Simulation summary

Formula & Symmetry & System & Theory & Remark & Result & experiment \\
\hline
InSbSe$_{2}$Te & R3m & - & optB88-vdW & - & elastic constant C11 56.67 GPa; elastic constant C12 43.14 GPa; elastic constant C13 19.72 GPa; elastic constant C33 34.99 GPa; elastic constant C44 2.68 GPa & - \\
PtAl$_{7}$ & R$\bar{3}$m & - & PET-OMat-S (machine-learned potential) & - & shear modulus (Hill average) 21.72 GPa; Young's modulus (Hill average) 60.00 GPa; elastic constant C11 103.9 GPa; elastic constant C12 65.83 GPa; elastic constant C13 73.23 GPa; elastic constant C33 136.7 GPa & - \\
MgHfSi2O7 & C2 & - & r2SCAN+D3(BJ)-ATM & - & electron effective mass 0.73 m_e & - \\
InSbSeTe$_{2}$ & - & freestanding sheet, with the lattice vectors of BiSbSeTe$_{2}$ & DFT-PBE & - & electron effective mass 0.12 m_e & - \\
B3P2Sb & Imm2 & - & revPBE+D3(BJ) & - & volume 13 Å³/atom & - \\
Pb$_{3}$Ti$_{2}$SnO$_{9}$ & P4/mmm & P = 12 GPa & DFT (r2SCAN) & - & electron effective mass 0.71 m_e & - \\
Ta$_{3}$FeS$_{6}$ & P6$_{3}$22 & -1% [0001] uniaxial strain & DFT (r2SCAN) & - & density of states within about 0.4 eV of the Fermi level 0.227 states/eV per atom; spin polarisation near the Fermi level 23.06 %; largest spin moment on one atom 0.861 μB & - \\
Rb$_{2}$CdHfSe$_{4}$ & P$\bar{6}$m2 & - & SCAN & - & density of states within about 0.2 eV of the Fermi level 0.507 states/eV per atom & - \\
ZnHgSeTe & Pmm2 & -0.5% biaxial strain in the (100) plane & DFT-PBE & without LO-TO splitting & highest zone-center phonon 175 cm-1 & - \\
ScBCO & - & freestanding sheet & GLLB-SC & - & hole mass (harmonic mean over directions) 0.502 m_e & - \\
Mo$_{4}$Se$_{3}$Te$_{5}$ & Pm & +3% [010] uniaxial strain, lateral dimensions fixed & DFT (LDA) & doubtful: the average over energy may be far from the value at the Fermi level itself, and can even change the other way & density of states within about 0.4 eV of the Fermi level 0.388 states/eV per atom & - \\
cubic perovskite lead metastannate & Pm$\bar{3}$m & - & DFT (LDA) & - & volume 13 Å³/atom & PbSnO3 (Fd-3m): volume = 15.39 Å³/atom (diffraction) \\
C14 ScFe$_{2}$ & P6$_{3}$/mmc & under biaxial strain of +1% in the (0001) plane & DFT-PBEsol & - & magnetic moment 0.8 μB/atom & unstrained ScFe2 (P63/mmc): net moment = 0.967 μB/atom (at 4.2 K, by magnetometry) \\
BaCaTi2O6 & Fm-3m & - & B3LYP & - & calculated smallest direct gap 3.641 eV & - \\
Al$_{2}$NbC$_{3}$ & Immm & - & DFT-PBE & - & volume 10 Å³/atom & - \\
E-phase TiNiSi & - & under biaxial strain of -1% in the (010) plane & DFT-PBEsol & - & lattice constant a 6.032 Å; lattice constant b 3.660 Å; lattice constant c 6.883 Å; density 5.886 g/cm³; mean distance to the nearest neighbour 2.373 Å; shortest distance from Si to its first shell of neighbours 2.281 Å & TiNiSi (Pnma): a = 6.148, b = 3.67, c = 7.017 Å (diffraction, on the paper's own axes) \\
Pb$_{4}$SnSeTe$_{4}$ & Imm2 & - & DFT-PBE & - & volume 34 Å³/atom & - \\
BaMnF4 & Cmc21 & spins ferromagnetic & DFT-PBEsol & - & magnetic moment 0.8 μB/atom & - \\
Ti3Ge & Pm-3n & - & PET-OMat-S (machine-learned potential) & - & lowest optical phonon at the zone centre (negative if imaginary) 125.1 cm⁻¹ & - \\
V$_{2}$Se$_{2}$Te & R3m & - & vdW-DF2 & - & density of states within about 0.2 eV of the Fermi level 1.208 states/eV per atom; spin polarisation near the Fermi level 94.82 %; largest spin moment on one atom 2.287 μB & - \\
scheelite-type zirconium orthogermanate & - & - & GLLB-SC & doubtful & hole mass (harmonic mean over directions) 1.697 m_e & - \\
SiGe & P2$_{1}$ & - & DFT-PBE & - & formation energy 0.0 eV/atom & - \\
LiGaAsCl & I2$_{1}$2$_{1}$2$_{1}$ & - & DFT-PBE & doubtful & mean distance from the Li site to its 4 nearest neighbours 2.539 Å & - \\
WTiS$_{3}$Te & P3m1 & - & PBE+D3(BJ) & - & volume 19 Å³/atom & - \\
alpha-tin(II) selenide & Pnma & (100)-plane biaxial strain: +2.4%, cell clamped out of plane & GLLB-SC & - & calculated band gap 1.4 eV & unstrained SnSe (orthorhombic, Pnma): band gap = 0.9 eV \\
Co$_{2}$NiAgAl$_{4}$ & Pmmm & - & DFT-PBEsol & - & density of states within about 0.2 eV of the Fermi level 0.434 states/eV per atom; spin polarisation near the Fermi level 2.68 %; largest spin moment on one atom 0.497 μB & - \\
GeSc$_{2}$Te$_{4}$ & - & freestanding sheet, isotropic in-plane strain of -2.4% & rev-vdW-DF2 & - & mean distance to the nearest neighbour 2.820 Å; height between the outermost atoms 11.26 Å; shortest distance from Te to its first shell of neighbours 2.753 Å; longest distance from Te to its first shell of neighbours 3.001 Å & - \\
AgCoPdSn & Pm & - & vdW-DF-cx & - & volume 16 Å³/atom & - \\
HfZrO$_{4}$ (hafnium zirconate) & P2$_{1}$/c & - & DFT (LDA) & - & volume 12 Å³/atom & - \\
In$_{5}$Ga$_{3}$ & Pmmm & - & revPBE+D3(BJ) & - & calculated band gap 0.0 eV & - \\
WSSe & - & freestanding sheet, uniaxial ε = +0.75% along the shortest lattice translation & WC & - & calculated band gap 1.8 eV & - \\
α-quartz silicon dioxide & P3$_{2}$21 & +1% [0001] uniaxial strain & PET-MAD-S 1.6 (machine-learned potential) & - & energy relative to the unstrained cell 0.399 meV/atom; uniaxial stress, positive in tension 1.007 GPa & - \\